r2SCAN+rVV10 gives the (11-20) surface of HoErTaB6 (P-6m2) a workfunction of 4.28 eV. RPBE gives the (113) surface of Ir3Pt19Cu2Si12 (P-42m) a C adsorption energy (RPBE) of 3.14 eV. r2SCAN predicts that the Cs2GaAlTe4 (1 0 0) surface (No. 5) has a surface energy γ of 0.18 J m-2. r2SCAN predicts that EuCo5 (No. 63) has a crystallographic density D_x of 8.25 g/cc, a ΔE vs. competing phases of 57 meV per atom, a cohesive energy (E_coh) of 4.25 eV per atom and a DOS at the Fermi level of 0.51 per eV per atom. r2SCANh gives In6Ga7SbP14 (R3) a calculated band gap with SOC of 0.82 eV, a crystallographic density D_x of 4.45 g/cc and a ΔE vs. competing phases of 103 meV per atom. r2SCAN+rVV10 predicts that LiGaTe2 (No. 115) has a crystallographic density D_x of 4.73 g/cc, a ΔE vs. competing phases of 24 meV per atom and a cohesive energy (E_coh) of 3.11 eV per atom. r2SCANh gives YHf2ZrN5 (Cmcm) a magnetization M of 0.00 μB/atom. r2SCAN+D4 predicts that Ta4Se9 (Cm) (no spin) has a formation energy from the elements of -0.77 eV per atom. r2SCAN gives tetragonal Pt3Al (No. 127) a formation energy from the elements of -0.74 eV per atom. When it is measured, the formation enthalpy is -280 kJ/mol (quoted from the de Boer 1988 and Pretorius 1991 compilations). r2SCAN+rVV10 predicts that BeAu2O4 (No. 70) has an average volume per atom of 11.2 Å³ per atom. r2SCAN gives AgNiO2 (P21/m) a B_0 of 88 GPa. r2SCAN gives Bi11MnO11(SO3)6F (P1) a shear modulus of 31 GPa and a Young's modulus of 79 GPa. r2SCAN gives Nb3Se4 (No. 176) a magnetization M of 0.00 μB/atom. r2SCAN gives the (001) surface of Mn4Fe3Ga2 (P-1) a surface energy γ of 1.83 J m-2. r2SCAN gives MnAs2 (No. 58) a B_0 of 72 GPa. r2SCAN gives MgCdHf2N4 (No. 13) a shear modulus of 123 GPa and a Young's modulus of 305 GPa. r2SCAN gives BaSr(O2)2 (No. 123) an average volume per atom of 15.4 Å³ per atom. r2SCAN+rVV10 predicts that InBrCl2 (P42/mnm) has a conduction-band density of states effective mass of 0.41 mₑ, a hole DOS mass of 1.52 mₑ, a minimum energy separation to the next conduction band for states near the CBM of 0.44 eV, an electron effective mass in the lightest direction of 0.40 mₑ, a largest principal value of the conduction-band effective mass tensor of 0.48 mₑ and an energy separation between the CBM and the opposite-spin conduction band edge of 0.00 eV. r2SCAN predicts that Na2SrIn2O5 (No. 12) has a formation energy from the elements of -2.07 eV per atom. r2SCAN predicts that Th2TaVN6 (No. 14) has an average volume per atom of 12.3 Å³ per atom. r2SCAN+U predicts that NiSnF4 (No. 2) has a shear modulus of 32 GPa and a Young's modulus of 74 GPa. r2SCAN gives TiTa2CO2 (No. 6) a formation energy from the elements of -1.73 eV per atom. r2SCAN predicts that GeSiO4 (C2221) has a shear modulus of 33 GPa and a Young's modulus of 63 GPa. r2SCAN+U predicts that the Mg2Ni2Ta2O9 (10-12) surface (No. 165) has an ionization potential (IP) of 6.66 eV. HSE06 gives K2Mo3Te4 (No. 221) a calculated smallest direct band-gap energy E_g,dir of 1.24 eV and a calculated band gap with SOC of 1.01 eV. r2SCAN predicts that Tl2ZnO2 (No. 72) has a crystallographic density D_x of 8.70 g/cc, a ΔE vs. competing phases of 190 meV per atom and a cohesive energy (E_coh) of 3.13 eV per atom. r2SCAN+rVV10 predicts that Mg3SnO2(PO4)2 (No. 14) has a magnetization M of 0.00 μB/atom. G₀W₀@r2SCAN, before the exciton gives Ca3PbS4 (No. 65) a calculated E_g (G0W0, no excitonic correction) of 3.84 eV. r2SCAN+U+rVV10 predicts that Fe6O7 (C2) has a crystallographic density D_x of 5.29 g/cc. HSE06 predicts that HfTiO4 (P-1) has a calculated E_g of 4.96 eV. Experiment gives HfTiO4 (orthorhombic, Pbcn) an optical gap of 3.42 eV (nanostructure, nanocrystalline sputtered film, allowed indirect transition, optical transmission). SCAN gives MgRhVO4 (No. 74) a maximum on-site magnetic moment of 1.50 μB, a magnetization of 0.00 T and a ferromagnetic stabilization energy relative to the lowest competing magnetic order of -35 meV per magnetic atom. r2SCAN predicts that 4H-Si (No. 194) has a weighted surface energy γ̄ (Wulff shape) of 1.56 J m-2, a surface area fraction of the dominant form on the equilibrium crystal shape of 47 %, an ECS flatness of 1, an elongation of the equilibrium crystal shape of 1.11, an equilibrium morphology sphericity of 0.97 and a formation energy at a particle size of 5 nm of 0.246 eV per atom. In the lab, Si (Fd-3m) shows a surface energy of 1.24 J/m².